{"formula": "CaCuMnGe2", "sg": "I-4m2", "xc": "PBEsol", "net spin moment [μB per atom]": 0.6}
{"formula": "cubic perovskite SrFeO3", "sg": "Pm-3m", "case": "+3% uniaxial strain along [001]", "measured": "unstrained SrFeO3 (Pm-3m): saturation moment per atom = 0.7 μB (in a saturating field, 4 K, pulsed-field magnetization along [111])", "xc": "LDA+U", "net spin moment [μB per atom]": 0.8}